{"formula": "K2PdSe2", "sg": "Cmc21, no. 36", "xc": "revTPSS", "effective mass of electrons [m₀]": 0.64}
{"formula": "AsTe", "sg": "Fm-3m, no. 225", "case": "+1% [001] uniaxial strain", "xc": "MACE-MPA-0 (machine-learned potential)", "volume [Å³ per atom]": 26.1}
{"formula": "Pb2NiF6", "sg": "P-3m1, no. 164", "xc": "WC", "effective mass of electrons [m₀]": 1.83}
{"formula": "Hf5Mo4", "sg": "P-3m1", "xc": "r2SCAN+SOC", "density of electronic states g(E) within roughly 0.2 eV on either side of the Fermi level [states/eV per atom]": 1.026}
{"formula": "Co2GaGe", "sg": "Fm-3m", "xc": "DFT-PBEsol", "density of electronic states g(E) within roughly 0.2 eV on either side of the Fermi level [states/eV per atom]": 0.416, "mean Fermi velocity ⟨vF⟩ [10⁵ m/s]": 4.549, "spin polarization ratio near the Fermi energy [%]": 26.35, "highest spin magnetic moment among all atomic sites [Bohr magnetons]": 0.615, "E_MCA (positive: easy axis, negative: easy plane) [meV atom⁻¹]": 0.000, "uniaxial magnetocrystalline anisotropy constant Ku (positive for easy axis) [MJ/m³]": 0.000}
{"formula": "VCr5RhNi", "sg": "P1, no. 1", "case": "fixed Ta5VRhNi cell", "xc": "DFT-PBEsol", "remark": "doubtful", "density of electronic states g(E) within roughly 0.2 eV on either side of the Fermi level [states/eV per atom]": 1.275, "spin polarization ratio near the Fermi energy [%]": -8.69, "highest spin magnetic moment among all atomic sites [Bohr magnetons]": 1.915}
{"formula": "Te2SeSO8", "sg": "Cm, no. 8", "case": "-0.8% [100] uniaxial strain", "xc": "DFT-r2SCAN", "mh* (harmonic average over directions) [m₀]": 3.436, "strain energy per atom [meV atom⁻¹]": 0.420, "tension-positive uniaxial stress [GPa]": -0.716}
{"formula": "Ta3NbRu4", "sg": "I4/mmm, no. 139", "case": "+1.6% [110] uniaxial strain", "xc": "WC", "density of electronic states g(E) within roughly 0.2 eV on either side of the Fermi level [states/eV per atom]": 0.868}
{"formula": "La2CoNiCu2Si4", "sg": "P4mm, no. 99", "xc": "DFT-PBEsol", "remark": "doubtful", "density of electronic states g(E) within roughly 0.2 eV on either side of the Fermi level [states/eV per atom]": 0.539}
{"formula": "Ti2Si2MoC5", "sg": "P3m1, no. 156", "case": "ordered, space group P3m1, 0% unlike pairs", "xc": "vdW-DF3-opt1", "calculated VBM–CBM gap [eV]": 0.00}
{"formula": "Fe2CoPd", "sg": "Cmmm, no. 65", "case": "+1.5% (001) biaxial strain", "xc": "PET-OMat-S (machine-learned potential)", "strain energy per atom [meV atom⁻¹]": 4.101, "average in-plane stress (tensile positive) [GPa]": 3.457}
{"formula": "Sc2Rh4ZnSn", "sg": "R-3m, no. 166", "xc": "PET-OMat-S (machine-learned potential)", "second-order elastic constant C44 [GPa]": 62.66, "Poisson's ratio (Hill)": 0.300, "longitudinal sound velocity vl (polycrystalline) [km/s]": 5.234, "transverse sound velocity vt of the polycrystalline aggregate [km/s]": 2.795, "elastic Debye temperature θD [K]": 369.2}
{"formula": "Sn3O4", "sg": "P21/c", "case": "-1.5% uniaxial strain along [001]", "xc": "DFT-HSE06", "calculated VBM–CBM gap [eV]": 2.51, "experiment": "Sn3O4 (P21/c): band gap 2.46 eV (powder, nanostructure, UV-vis diffuse reflectance)"}
{"formula": "Ba4O2TeSe", "sg": "Amm2, no. 38", "xc": "DFT-r2SCAN", "lowest photon energy hν with α ≥ 10 μm⁻¹ [eV]": 3.462, "R at 589 nm [%]": 16.40, "index of refraction at 589 nm": 2.361, "optical extinction coefficient at a wavelength of 589 nm": 0.005, "index of refraction at 193 nm": 1.675, "optical extinction coefficient at a wavelength of 193 nm": 1.368}
{"formula": "BI3", "sg": "P63/m", "case": "at 2 GPa", "xc": "HSE06+D3", "unit-cell edge length a [Å]": 6.748, "lattice constant c [Å]": 6.878, "crystallographic density Dx [g cm⁻³]": 4.794, "average distance from each atom to its closest neighbor [Å]": 2.101, "minimum first-shell distance around I [Å]": 2.101, "d_max from I to its first coordination shell [Å]": 2.101, "experiment": "BI3 (BCl3 type, P63/m) at ambient pressure: a = 7 Å; BI3 (P63/m) at ambient pressure: density 3.96 g/cm³ (298 K)"}
{"formula": "HfZr2Zn3", "sg": "I4/mmm, no. 139", "xc": "optPBE-vdW", "remark": "doubtful: it includes the strain energy of another functional's geometry", "enthalpy of formation [eV atom⁻¹]": -0.25}